Simulation summary

VReBr₆ [P-62m] was studied in r2SCAN+U+rVV10, where its formation enthalpy equals -0.69 eV/atom. Within DFT-HSE06, Li₂Ga₂O(BO₃)₂ [C2] is found to have a volume per atom of 12.1 Å^3/atom. KYS₂ [R-3m] was studied in DFT-HSE06, where its calculated smallest valence-to-conduction band separation at the same k-point equals 4.11 eV, its crystallographic density Dx equals 3.08 g/cc and its energy relative to the most stable decomposition products equals -197 meV/atom. BaGeF4 [P4/nmm] was studied in DFT-r2SCAN, where its formation enthalpy equals -3.21 eV/atom. Within DFT-PBE, monoclinic double perovskite La₂MnFeO₆ is found to have a largest atomic magnetic moment of 3.28 μB, a magnetization of 0.68 T, a magnitude of the spin polarization at the Fermi level of 100 % and a lowest energy among non-FM spin configurations, referenced to FM of 19.5 meV per magnetic atom. Within r2SCAN+U, K₂MnV₄O₁₂ [P2₁/c] is found to have a formation enthalpy of -2.40 eV/atom. Na₃Ni₂AlO₆ [C2/m] was studied in r2SCAN+U, where its volume per atom equals 9.7 Å^3/atom. Within DFT-r2SCAN, Tl₃PO₄ [P6₃] is found to have a formation enthalpy of -1.68 eV/atom. Ca2MgIr2 [C2/c] was studied in DFT-r2SCAN, where its largest atomic magnetic moment equals 0.22 μB, its magnetization equals 0.05 T, its magnitude of the spin polarization at the Fermi level equals 2 % and its lowest energy among non-FM spin configurations, referenced to FM equals 1 meV per magnetic atom. Within anisotropic Eliashberg theory in PBEsol, CaAuP [P6₃/mmc] is found to have a critical temperature within the anisotropic Migdal–Eliashberg formalism of 0.0 K. Within DFT-PBE, K₃TlO₃ [C2/m] is found to have a formation enthalpy of -1.09 eV/atom. Within DFT-r2SCAN, Lu₂Ni₃Zn₁₄ [R-3m] is found to have a formation enthalpy of -0.32 eV/atom. Within DFT-r2SCAN, K₃Mn₂P₂F [P4/nmm] is found to have a formation enthalpy of -1.19 eV/atom. Within r2SCAN+U, Cu2CoO3 [C2/m] is found to have a volume per atom of 9.9 Å^3/atom. As measured, Cu2CoO3 (Pmmn) has a volume of 9.98 Å³/atom (diffraction). tetragonal Mg₂CoH₅ was studied in r2SCAN+rVV10, where its crystallographic density Dx equals 2.96 g/cc, its energy relative to the most stable decomposition products equals -60 meV/atom and its atomization energy per atom equals 2.85 eV/atom. Measurements on Mg2CoH5 (P4/nmm) find a density of 2.882 g/cm³. LuScCu₂Si₂ [P-6m2] was studied in DFT-r2SCAN, where its crystallographic density Dx equals 6.85 g/cc, its energy relative to the most stable decomposition products equals 29 meV/atom, its atomization energy per atom equals 4.91 eV/atom and its density of states at the Fermi energy equals 0.41 per eV per atom. ErSF [P4/nmm] was studied in DFT-r2SCAN, where its crystallographic density Dx equals 7.72 g/cc and its energy relative to the most stable decomposition products equals -10 meV/atom. Experimentally, it has a density of 7.63 g/cm³ (tetragonal PbFCl type, X-ray density). Within DFT-r2SCAN, Cs₂TeBr₆ [P-3m1] is found to have a clamped-ion permittivity ε∞ computed with the r2SCAN functional of 3.98. Within DFT-r2SCAN, Al₂SiO₂N₂ [Pm] is found to have a crystallographic density Dx of 3.01 g/cc and an atomization energy per atom of 6.09 eV/atom. When Al2SiO2N2 (β, P63/m) is measured, the density is 3.045 g/cm³ (calculated from lattice parameters). Within DFT-HSE06, RbYS₂ [P4/nmm] is found to have a calculated Eg of 1.23 eV. As measured, RbYS2 (R-3m) has a band gap of 4.04 eV (doped, band edge in photoluminescence excitation). HoSeF [P4/nmm] (compare: structure) was studied in DFT-PBEsol (remark: 4f levels left out), where its PBEsol band gap equals 0.79 eV. Within DFT-r2SCAN, Sc₂O₂S [P-3m1] is found to have a crystallographic density Dx of 3.79 g/cc, an energy relative to the most stable decomposition products of 7 meV/atom and an atomization energy per atom of 6.66 eV/atom. Within r2SCAN+U, SrMnHf₂O₆ [Pmc2₁] is found to have a volume per atom of 13.1 Å^3/atom. Within DFT-PBE, AgAuBr₂ [P2₁/c] is found to have a net magnetic moment μ of 0.00 μB/atom.